Formula & Symmetry & Case & Functional & Calculated band gap [eV] & experimental value \\
\hline
trigonal Ta$_{2}$Zn$_{4}$O$_{9}$ & P$\bar{3}$c1, trigonal & - & HSE06 hybrid DFT & 4.8 & - \\
orthorhombic WTeSe & Pnnm, orthorhombic & - & r2SCAN+rVV10 & 1.0 & - \\
TeO3 & R-3c & - & HSE06 hybrid DFT & 3.1 & band gap 3.25 eV (VF3-type rhombohedral (phase I, beta-TeO3), powder) \\
orthorhombic InLuF$_{6}$ & Pmn2$_{1}$, orthorhombic & - & HSE06 hybrid DFT & 7.0 & - \\
monoclinic BGSe (BaGa$_{4}$Se$_{7}$) & Pc, monoclinic & - & r2SCAN+rVV10 & 2.1 & band gap 2.64 eV \\
tetragonal barium metatitanate & - & - & HSE06 hybrid DFT & 3.4 & band gap 3.2 eV (tetragonal, approximate) \\
Ga12O17 & C2/m & - & HSE06 hybrid DFT & 3.7 & - \\
Ga4SbP3 & P63mc & - & HSE06 hybrid DFT & 1.2 & - \\
triclinic Cd$_{6}$Cs$_{4}$OS$_{7}$ & P1, triclinic & - & r2SCANh & 3.0 & - \\
hexagonal magnesium scandium selenide (MgSc$_{2}$Se$_{4}$) & P6$_{1}$22, hexagonal & - & HSE06 hybrid DFT & 1.8 & MgSc2Se4 (Fd-3m): optical gap 2.3 eV (a weak edge, below a stronger one near 2.8 eV, at 295 K, from a Tauc plot of absorption, on a powder) \\
rhombohedral Ta$_{3}$Cd$_{4}$SbO$_{14}$ & R$\bar{3}$m, rhombohedral & - & HSE06 hybrid DFT & 3.6 & - \\
cubic TaRb$_{3}$O$_{4}$ & P2$_{1}$3, cubic & - & HSE06 hybrid DFT & 5.1 & - \\
rhombohedral MgPbSe$_{2}$ & R$\bar{3}$m, rhombohedral & - & HSE06 hybrid DFT & 0.9 & - \\
Ag20Bi3PdF32 & I-42m & - & HSE06 hybrid DFT & 1.2 & - \\
tetragonal lithium tetrathioantimonate (Li$_{3}$SbS$_{4}$) & I$\bar{4}$2m, tetragonal & - & r2SCAN+rVV10 & 2.6 & - \\
massicot (plumbous oxide) & - & - & HSEsol & 3.0 & band gap 2.7 eV (orthorhombic, indirect) \\
tetragonal Bi$_{2}$SrO$_{4}$ & I4/mmm, tetragonal & - & r2SCANh & 1.4 & - \\
tetragonal Co$_{4}$Zn$_{3}$N$_{5}$ & I$\bar{4}$m2, tetragonal & - & r2SCAN meta-GGA & 0.0 & - \\
orthorhombic titanium triselenide (TiSe$_{3}$) & Pcca, orthorhombic & - & rev-vdW-DF2 & 0.0 & - \\
cubic actinium phosphide (AcP) & Fm$\bar{3}$m, cubic & start: r²SCAN & GW (G₀W₀@r2SCAN) & 0.6 & - \\
Lu2MgHfO6 & R-3 & - & r2SCAN meta-GGA & 5.0 & - \\
Ti15TeO32 & Fmm2 & - & r2SCANh & 1.8 & - \\
C32 Gd1 N32 Na1 Ni8 Zn6 & I-4, #82 & - & HSE06 hybrid DFT & 4.1 & - \\
triclinic In$_{4}$Cd$_{7}$CuAg$_{4}$Se$_{15}$At & P1, triclinic & - & HSEsol & 0.9 & - \\